First-principles data

In experiments on Lu2Si2O7 (C2/m), the optical gap is 7.15 eV (10 K, exciton peak in synchrotron VUV luminescence excitation). When Lu2Si2O7 in Fd-3m is calculated with DFT-HSE06, the calculated E$_{gap}$ is 6.99 eV.

We ran TM on C$_{16}$H$_{10}$HgN$_4$S$_4$ in C2 and found that its calculated E$_{gap}$ is 2.71 eV.

We ran v2-sregTM on indium aluminum antimonide (In$_4$Al$_3$Sb$_7$) in R3m (+3% isotropic strain within the (0001) plane) and found that its calculated E$_{gap}$ is 0.33 eV.

We ran rVV10 on tantalum selenide (Ta$_2$Se$_5$) in Pmmn and found that its calculated E$_{gap}$ is 0.55 eV.

We ran HSE03 on HfSnSe$_2$Te$_2$ in P3m1 and found that its calculated E$_{gap}$ is 0.00 eV.

We ran DFT-PBEsol on orthorhombic Al2 Cu4 Ga1 In1 S8 in Amm2 (+1% uniaxial strain along [100]) and found that its calculated E$_{gap}$ is 0.60 eV.

In the lab, unstrained PbS (galena, Fm-3m) shows a band gap of 0.4 eV. When B1 lead sulfide (-0.5% isotropic strain within the (110) plane) is calculated with DFT-r2SCAN, the calculated E$_{gap}$ is 0.64 eV.

We ran PBEsol+DMFT on MnPt$_2$Al$_4$ intermetallic in R$\bar{3}$m and found that its calculated E$_{gap}$ is 0.00 eV.

When YGe$_3$O$_6$H$_3$ in R3m is calculated with B3LYP, the calculated E$_{gap}$ is 3.67 eV.

We ran DFT-HSE06 on HfAgSiAs in P4/nmm (lattice parameters set to HfCuSiAs values) and found that its calculated E$_{gap}$ is 0.00 eV.

We ran DFT-HSE06 on CaIrPb$_2$ intermetallic in Cmcm (-1% isotropic strain within the (001) plane) and found that its calculated E$_{gap}$ is 0.00 eV.

We ran DFT (LDA) on RuPtAl in Cmcm and found that its calculated E$_{gap}$ is 0.00 eV.

In the lab, Si (Fd-3m) shows a band gap of 1.12 eV (cubic, 298 K). We ran HSE06@PBE on Si (silicon) and found that its calculated E$_{gap}$ is 1.13 eV.

When Cr2Ga2SeS5 in Cm (spins alternating (001) planes) is calculated with DFT (LDA), the calculated E$_{gap}$ is 0.55 eV.

When Al4GaAs5 in I-4 is calculated with DFT-HSE06, the calculated E$_{gap}$ is 2.11 eV.

We ran DFT-r2SCAN on Zr$_2$Nb$_2$AlGa intermetallic in P4/nmm and found that its calculated E$_{gap}$ is 0.00 eV.